Simulation summary

Q: What does rev-vdW-DF2 give for Ba2SbVN4 (P4mm)?
A: The calculated energy gap is 0.0 eV.

Q: What does M06-2X give for C11H20N2Se3 (P1)?
A: The calculated energy gap is 5.2 eV.

Task: estimate the HSE06+D3(BJ) result for C3S8 (P-1).
Answer: calculated energy gap 2.2 eV

Q: What does DD-RSH-CAM give for TaCs2OBr5 (I4mm) (constrained to the Cs2TaOCl5 lattice)?
A: The calculated energy gap is 4.2 eV.

Task: estimate the HSE result for Sr3Ca3Si10 (C2).
Answer: calculated energy gap 0.0 eV

Q: What does r2SCAN+SOC give for Pt4Co (I4/mmm) (under biaxial strain of +1.6% in the (001) plane)?
A: The calculated energy gap is 0.0 eV.

Q: What does WC give for InBi (P-6m2) (-2% uniaxial strain along [0001])?
A: The calculated energy gap is 0.0 eV.

Q: What does BLYP give for ScIrBa2O6 (Fm-3m)?
A: The calculated energy gap is 0.0 eV.

Q: What does vdW-DF2 give for In2AlGa2P4As (Cm) (-1.2% uniaxial strain along [100])?
A: The calculated energy gap is 0.9 eV.

Q: What does HSE give for Mg6S3SeTe2 (Cm)?
A: The calculated energy gap is 2.7 eV.

Task: estimate the HSE result for AlB2-type NbB2 (P6/mmm) (+1.5% shear strain between [11-20] and [0001]).
Answer: calculated energy gap 0.0 eV
Experiment gives unstrained NbB2 (P6/mmm) a band gap of 0 eV (a metal, no gap).

Q: What does SG4 give for AuLaBa2 (Pmmn)?
A: The calculated energy gap is 0.0 eV.

Q: What does GGA-PBEsol give for HfCdCu2Se4 (Ama2)?
A: The calculated energy gap is 0.0 eV.

Q: What does TM give for Pt5SSe4Te5 (P3m1) (under biaxial strain of +1% in the (0001) plane)?
A: The calculated energy gap is 0.0 eV.

Task: estimate the optB88-vdW result for Ga6AlN6As (R3m) (at 2 GPa).
Answer: calculated energy gap 0.0 eV

Task: estimate the HSE result for gallium orthoniobate (C2/m) (under biaxial strain of +3% in the (001) plane).
Answer: calculated energy gap 5.0 eV